{"formula": "HgZn3S4", "sg": "P3m1", "xc": "HSE06@PBE", "theoretical Eg^dir [eV]": 1.729}
{"formula": "hexagonal lithium peroxide", "sg": "P6₃/mmc, No. 194", "case": "uniaxial strain ∥ [112̄0]: -0.5%", "xc": "r²SCAN", "theoretical Eg^dir [eV]": 2.700, "observed": "unstrained LiO (P63/mmc): optical gap = 3.0 eV (powder, 295 K, UV/Vis diffuse reflectance)"}